{"compound": "rhombohedral InGaO₃", "space_group": "R32, rhombohedral", "system": "-1.5% (101̄0) biaxial strain", "method": "CHGNet 0.3.0 (machine-learned potential)", "strain energy per atom [meV/atom]": 3.209, "average in-plane normal stress (+ tensile, − compressive) [GPa]": -2.975}
{"compound": "monoclinic Sr₄Mg₃CoF₁₆", "space_group": "Cm, monoclinic", "method": "r2SCAN meta-GGA", "total magnetic moment per atom [μB/atom]": 0.12}
{"compound": "tetragonal Cd₂HgTe₃", "space_group": "I4̄m2, tetragonal", "system": "-2.4% (001) biaxial strain", "method": "Stillinger-Weber (force field)", "strain energy per atom [meV/atom]": 7.363, "average in-plane normal stress (+ tensile, − compressive) [GPa]": -1.478}
{"compound": "monoclinic W₂Mo₂S₇Se", "space_group": "Cm, monoclinic", "system": "-0.5% axial strain in the [001] direction", "method": "GFN1-xTB (tight binding)", "calculated E_gap [eV]": 1.81}
{"compound": "rhombohedral NiAgCu₂", "space_group": "R3m, rhombohedral", "system": "+2% axial strain in the [0001] direction", "method": "DFT (PBE)", "a [Å]": 2.661, "c [Å]": 26.16, "volumetric mass density [g cm⁻³]": 9.115, "mean nearest-neighbour distance [Å]": 2.571, "shortest center-to-vertex distance in the Ag coordination polyhedron [Å]": 2.661, "longest Ag bond length in the first coordination shell [Å]": 2.815}
{"compound": "cubic GeTe", "space_group": "Fm3̄m, cubic", "method": "GW (G0W0 from PBE)", "calculated direct band gap [eV]": 0.314}
{"compound": "monoclinic Ir₂PtPdSi₄", "space_group": "Pm, monoclinic", "method": "DFT (PBE)", "remark": "doubtful: it includes the strain energy of another functional's geometry", "formation energy per atom [eV per atom]": -0.66}
{"compound": "tetragonal Li₄SrN₂", "space_group": "I4₁/amd, tetragonal", "method": "r2SCAN meta-GGA", "calculated direct band gap [eV]": 1.694}
{"compound": "tetragonal RuCuAl₂", "space_group": "P4/mmm, tetragonal", "method": "r2SCAN meta-GGA", "lowest zone-center optical phonon frequency (negative if imaginary) [cm-1]": 146.2}
{"compound": "monoclinic In₂GeSiO₇", "space_group": "Cm, monoclinic", "system": "strained +4.5% in shear between [100] and [010]", "method": "DFT (PBEsol)", "mean nearest-neighbour distance [Å]": 1.764, "shortest center-to-vertex distance in the O coordination polyhedron [Å]": 1.613, "longest O bond length in the first coordination shell [Å]": 1.762}
{"compound": "monoclinic TiPtS₄", "space_group": "C2/m, monoclinic", "method": "r2SCAN meta-GGA", "calculated direct band gap [eV]": 0.646}
{"compound": "monoclinic Cd₂Zn₂Se₃Te", "space_group": "Cm, monoclinic", "system": "-4.5% (001) biaxial strain", "method": "Stillinger-Weber (force field)", "strain energy per atom [meV/atom]": 39.18, "average in-plane normal stress (+ tensile, − compressive) [GPa]": -5.434}
{"compound": "orthorhombic HfSnO₄", "space_group": "Cmmm, orthorhombic", "system": "-0.5% axial strain in the [001] direction", "method": "PET-OMat-S (machine-learned potential)", "mean atomic volume [A^3/atom]": 12.7}
{"compound": "tetragonal Ru₂Si₃", "experimental value": "band gap = 0.44 eV (tetragonal, high-temperature phase, above 1200 K, high-temperature resistivity)", "method": "HSE06@PBE", "calculated E_gap [eV]": 0.80}
{"compound": "monoclinic CrMn₂AsO₇", "space_group": "Cm, monoclinic", "method": "r2SCAN meta-GGA", "total magnetic moment per atom [μB/atom]": 1.00}
{"compound": "trigonal GeSi₅C₆", "space_group": "P31m, trigonal", "system": "+1% (101̄0) biaxial strain", "method": "DFT (PBE)", "reciprocal of the direction-averaged inverse hole effective mass [m_0]": 0.632, "strain energy per atom [meV/atom]": 3.042, "average in-plane normal stress (+ tensile, − compressive) [GPa]": 5.090}
{"compound": "ZrSiO4", "space_group": "I41/amd", "system": "+1.5% biaxial strain in the (100) plane", "experimental value": "unstrained ZrSiO4 (zircon, I41/amd): a = 6.61, c = 6.01 Å, density = 4.68 g/cm³ (298 K, approximate)", "method": "DFT (PBE)", "c [Å]": 6.115, "volumetric mass density [g cm⁻³]": 4.433, "mean nearest-neighbour distance [Å]": 1.731, "shortest center-to-vertex distance in the Si coordination polyhedron [Å]": 1.648, "longest Si bond length in the first coordination shell [Å]": 1.651, "relative change in the (100) interplanar spacing [%]": -0.801}
{"compound": "monoclinic GaAlSe₃", "space_group": "Cm, monoclinic", "method": "HSE06@PBE", "calculated direct band gap [eV]": 1.639}
{"compound": "tetragonal Hf₂AuCuSi₄", "space_group": "P4̄m2, tetragonal", "system": "+1.6% (110) biaxial strain", "method": "DFT (PBEsol)", "density of electronic states g(E) within roughly 0.2 eV on either side of the Fermi level [states/eV per atom]": 0.391, "average in-plane normal stress (+ tensile, − compressive) [GPa]": 4.523}
{"compound": "cubic ordered Cd₀.₂₅Hg₀.₇₅Se", "space_group": "P4̄3m, cubic", "system": "-1.5% (001) biaxial strain", "method": "DFT (PBEsol)", "lowest zone-center optical phonon frequency (negative if imaginary) [cm-1]": 14.99}
{"compound": "rhombohedral ordered Sc₀.₅In₀.₅N", "space_group": "R3̄m, rhombohedral", "system": "+1.5% (0001) biaxial strain", "method": "PBE0", "calculated direct band gap [eV]": 4.151}
{"compound": "K2Au2I3Br3", "space_group": "Fmm2", "method": "SevenNet-0 (machine-learned potential)", "mean atomic volume [A^3/atom]": 38.4}
{"compound": "Al4PNS3", "space_group": "P-6m2", "method": "DFT (PBE)", "volumetric mass density [g cm⁻³]": 2.677, "mean nearest-neighbour distance [Å]": 2.335, "a [Å]": 7.477, "c [Å]": 3.192, "⟨d_NN⟩ (N site, 6-fold coordination) [Å]": 2.341}
{"compound": "trigonal Cd₃Se₂Te", "space_group": "P3m1, trigonal", "system": "+1% (0001) biaxial strain", "method": "MACE-MPA-0+D3(BJ) (machine-learned potential)", "mean atomic volume [A^3/atom]": 31.3}
{"compound": "8H-ZnS", "system": "pressurized to 6 GPa", "experimental value": "ZnS (8-layer polytype, P63mc) at ambient pressure: volume = 19.71 Å³/atom (diffraction)", "method": "Stillinger-Weber (force field)", "mean atomic volume [A^3/atom]": 18.8}
{"compound": "trigonal Cu₂AuCl₃", "space_group": "P3̄m1, trigonal", "method": "SevenNet-l3i5 (machine-learned potential)", "mean atomic volume [A^3/atom]": 18.7}
{"compound": "hexagonal ordered W₀.₂₅Mo₀.₇₅S₂", "space_group": "P6̄m2, hexagonal", "system": "-0.5% (0001) biaxial strain", "method": "PBE+D3(BJ)", "a [Å]": 3.134, "c [Å]": 24.21, "volumetric mass density [g cm⁻³]": 5.873, "mean nearest-neighbour distance [Å]": 2.398, "shortest center-to-vertex distance in the W coordination polyhedron [Å]": 2.403, "longest W bond length in the first coordination shell [Å]": 2.403}
{"compound": "hexagonal Ga₃V₃P₈", "space_group": "P6̄, hexagonal", "method": "DFT-LDA", "formation energy per atom [eV per atom]": -0.02}
{"compound": "tetragonal ordered Ge₀.₅Sn₀.₅O", "space_group": "P4mm, tetragonal", "method": "vdW-DF-cx", "polycrystalline shear modulus in the Voigt-Reuss-Hill approximation [GPa]": 22.57, "VRH Young's modulus [GPa]": 57.61, "elastic stiffness c11 [GPa]": 99.17, "elastic stiffness c12 [GPa]": 94.78, "elastic stiffness c13 [GPa]": 12.89}
{"compound": "rhombohedral InAl₄P₂As₃", "space_group": "R3m, rhombohedral", "system": "+2% axial strain in the [0001] direction", "method": "PBE+D3(BJ)", "reciprocal of the direction-averaged inverse hole effective mass [m_0]": 0.293}
{"compound": "hexagonal Co₄MgGe", "space_group": "P6̄m2, hexagonal", "method": "r2SCAN meta-GGA", "total magnetic moment per atom [μB/atom]": 1.05}
{"compound": "zinc-blende InP", "space_group": "F-43m", "system": "+3% biaxial strain in the (001) plane, other dimensions held", "experimental value": "unstrained InP (cubic (-43m), F-43m): band gap = 1.35 eV", "method": "GW (G0W0 from PBE)", "calculated E_gap [eV]": 0.73}